crystal, space group, case, theory, result, experiment
tetragonal Rh3Cu2In, #123, -, rev-vdW-DF2, density of states N(E) averaged over approximately EF ± 0.2 eV 1.198 states/eV per atom; degree of spin polarisation around EF -23.92 %; maximum site-projected spin moment 0.640 μ_B, -
4H hexagonal silver, -, "(0001) biaxial strain, ε = +2%", r2SCAN-L, density of states N(E) averaged over approximately EF ± 0.2 eV 0.278 states/eV per atom; ⟨vF⟩ 13.68 10⁵ m/s; ⟨σ∥⟩ (tension positive) 2.938 GPa, -
rhombohedral Ta2Mo3Ni, #166, using the Ta2V3Ni cell parameters, rSCAN, density of states N(E) averaged over approximately EF ± 0.2 eV 1.034 states/eV per atom, -
orthorhombic ZnPt2In, #25, -, DFT (PBEsol), density of states N(E) averaged over approximately EF ± 0.2 eV 0.268 states/eV per atom; ⟨vF⟩ 10.69 10⁵ m/s, -
hexagonal vanadium, #191, -, MS2, density of states N(E) averaged over approximately EF ± 0.2 eV 1.189 states/eV per atom; ⟨vF⟩ 3.389 10⁵ m/s, -
orthorhombic Mo2PtCu, #25, -, optPBE-vdW, density of states N(E) averaged over approximately EF ± 0.2 eV 0.621 states/eV per atom; ⟨vF⟩ 3.784 10⁵ m/s, -
orthorhombic TiVW2N4, #25, -, DFT-LDA, density of states N(E) averaged over approximately EF ± 0.2 eV 0.332 states/eV per atom, -
orthorhombic tantalum diboride, #59, -, DFT (PBEsol), density of states N(E) averaged over approximately EF ± 0.2 eV 0.493 states/eV per atom; VRH shear modulus G 156.6 GPa; modulus of elasticity (Hill average) 391.5 GPa; VRH Poisson's ratio 0.250; longitudinal acoustic velocity (polycrystalline average) 6.572 km s⁻¹; polycrystalline transverse sound velocity 3.796 km s⁻¹, "TaB2 (P6/mmm): shear modulus = 228 GPa (powder), Young's modulus = 550 GPa"
tetragonal SrPb4, #139, -, HSE06 hybrid DFT, density of states N(E) averaged over approximately EF ± 0.2 eV 0.282 states/eV per atom, -
GeSi6C, R3m, +0.8% uniaxial strain along [1-100], DFT (PBEsol), density of states N(E) averaged over approximately EF ± 0.2 eV 0.055 states/eV per atom; strain energy Es 0.521 meV per atom; tension-positive uniaxial stress 1.162 GPa, -
rhombohedral Ba2RhPd, #160, "ε_[1-100] = +2.25%, uniaxial", HSE06 hybrid DFT, density of states N(E) averaged over approximately EF ± 0.2 eV 0.498 states/eV per atom; ⟨vF⟩ 3.519 10⁵ m/s; strain energy Es 2.515 meV per atom; tension-positive uniaxial stress 0.926 GPa, -
HfZr3Pt2, P4mm, -, r2SCAN+SOC, density of states N(E) averaged over approximately EF ± 0.2 eV 0.518 states/eV per atom, -